Computed values

Ag$_{3}$La$_{2}$Pt$_{3}$ (space group No. 38), (001)-plane biaxial strain: +3.6% by PBEsol => average DOS within approximately ±0.2 eV of the Fermi level 0.508 states/eV per atom, E(ε) − E(0) 16.60 meV/atom, mean in-plane stress σ$_{∥}$ (positive = tensile) 2.512 GPa
M'-YTaO4 (space group P2/c), +1.2% shear strain between [010] and [001] by GLLB-SC => calculated band gap 6.8 eV; vs measured: YTaO4 (P2/c): optical gap 5.1 eV (at an unstated temperature, from absorption and luminescence, on a powder)
AsGa$_{3}$In$_{2}$P$_{4}$ (space group No. 160) by HSE06 => calculated band gap 1.1 eV
MoO3 (space group Cmcm), +0.5% uniaxial strain along [010] by rev-vdW-DF2 => E(ε) − E(0) -0.065 meV/atom, σ$_{uniaxial}$ (tensile > 0) 0.129 GPa
CrIr$_{2}$Ni$_{9}$ (space group No. 123), in the CrFe$_{2}$Ni$_{9}$ lattice by PBEsol => bulk modulus B 316 GPa
AlGaSSe$_{2}$ (space group No. 8), Cm configuration, 71% heteroatomic pairs by PBEsol => ΔE vs. Cc order 0.121 meV/atom
Cd$_{6}$S$_{5}$Te (space group No. 5) by LDA (remark: doubtful: it includes the strain energy of another functional's geometry) => formation energy from the elements -0.6 eV per atom
Hg$_{3}$Se$_{4}$Te$_{2}$Zn$_{3}$ (space group No. 8), (100)-plane biaxial strain: +0.8% by r²SCAN => E(ε) − E(0) 0.739 meV/atom, mean in-plane stress σ$_{∥}$ (positive = tensile) 0.566 GPa
Rb2LiCrI6 (space group P-3m1, trigonal), (0001) biaxial strain, ε = -1.5% by PBEsol => maximum atom-resolved spin moment 2.964 μ_B, magnetocrystalline anisotropy energy (MAE, easy axis positive) 0.010 meV/atom, K$_{u}$ 0.045 MJ/m³, m$_{L}$ (most magnetic element) 0.081 μ_B, E(ε) − E(0) 1.906 meV/atom, mean in-plane stress σ$_{∥}$ (positive = tensile) -0.555 GPa
CoSe$_{8}$Ti$_{4}$ (space group No. 12) by PBEsol+DMFT => highest long-lived on-site d-electron moment in the paramagnetic (PM) phase 1.209 μ_B, highest instantaneous on-site magnetic moment of the d electrons 1.619 μ_B
Cu$_{4}$Pt$_{3}$ (space group No. 160), +3% (10$\bar{1}$0) biaxial strain, out-of-plane dimension fixed by PET-OMAD-S (machine-learned potential) => E(ε) − E(0) 29.92 meV/atom, mean in-plane stress σ$_{∥}$ (positive = tensile) 11.22 GPa
AuCoTi$_{6}$ (space group No. 139) by SevenNet-l3i5 (machine-learned potential) (remark: doubtful: it relaxed to a cell whose proportions differ from the given one's by over 8%) => bulk modulus B 124 GPa